Calculated properties

Crystal & Space group & Case & Method & Remark & Result & expt. \\
\hline
MgCd4Se5 & I-4m2 & - & DFT-LDA & - & conduction-band effective mass 0.07 m0 & - \\
tetragonal Ca₅Cd & P4/mmm & - & hybrid DFT (HSE06) & - & electronic DOS in a window of about ±0.4 eV centered on the Fermi energy 0.765 states/eV per atom; highest phonon frequency at q = 0 for the cell used in the calculation 165.2 cm^-1 & - \\
orthorhombic Rh₅Pb₃ & Cmmm & - & DFT (PBEsol) & - & θD^el 272.2 K & - \\
rhombohedral YPdGe₂ & R-3m & - & MACE-MPA-0 (machine-learned potential) & without LO-TO splitting & highest phonon wavenumber at q = 0 (without LO–TO splitting) 198 cm^-1 & - \\
Ag2Bi2S3Se & C2 & - & DFT (r2SCAN) & - & ⟨d⟩ from the Bi site to its 4 NNs 2.785 Å & - \\
trigonal Sn₃Ge₂Si₃ & P3m1 & pressurized to 1 GPa & DFT (r2SCAN) & - & atomic volume 26 Å^3/atom & - \\
orthorhombic WNi₂ & Cmcm & - & DFT (PBEsol) & - & K0 281 GPa & - \\
monoclinic CaIn₂O₄ & P2₁/m & - & rMS-RPBEl & - & atomic volume 15 Å^3/atom & - \\
CaF2-type CoSi₂ & - & biaxial ε∥ = +3%, (110) plane & GFN1-xTB (tight binding) & - & atomic volume 14 Å^3/atom & unstrained CoSi2 (Fm-3m): volume 12.87 Å³/atom (diffraction) \\
tetragonal Pd₂PtSn & P4/mmm & biaxial ε∥ = -1.5%, (001) plane & MACE-MPA-0 (machine-learned potential) & without LO-TO splitting & highest phonon wavenumber at q = 0 (without LO–TO splitting) 193 cm^-1 & - \\
orthorhombic Sc₂SnO₅ & Cmc2₁ & - & TM & doubtful: it includes the strain energy of another functional's geometry & E_form -2.8 eV atom⁻¹ & - \\
monoclinic Mo₂TiSe₆ & C2/m & - & hybrid DFT (HSE06) & - & calculated bandgap 0.0 eV & - \\
YCo3B2 & P6/mmm & at 20 GPa & TM & - & electronic DOS in a window of about ±0.2 eV centered on the Fermi energy 0.495 states/eV per atom & - \\
tetragonal In₄AuCu & I422 & - & SOGGA11 & - & atomic volume 22 Å^3/atom & - \\
orthorhombic Y₂Fe₄Si₃Ge & Amm2 & biaxial ε∥ = -1.2%, (001) plane & hybrid DFT (HSE06) & - & calculated bandgap 0.0 eV & - \\
monoclinic CsLiTeBr₄Cl₂ & C2 & - & TASK & doubtful & harmonic mean of the directional hole effective masses 6.223 m0 & - \\